Simulation summary

| Compound | Space group | Functional | Volume per atom [Å^3/atom] | experimental value |
|---|---|---|---|---|
| LuMnGe | Pnma | r²SCAN | 18.7 | - |
| FeF4 | I4/m | r2SCAN+U+rVV10 | 11.9 | - |
| Ca4PbO5 | R-3m | r²SCAN | 14.5 | - |
| ScCoGe2 | Immm | r²SCAN | 15.9 | ScCoGe2 (Pbam): volume = 15.38 Å³/atom (diffraction) |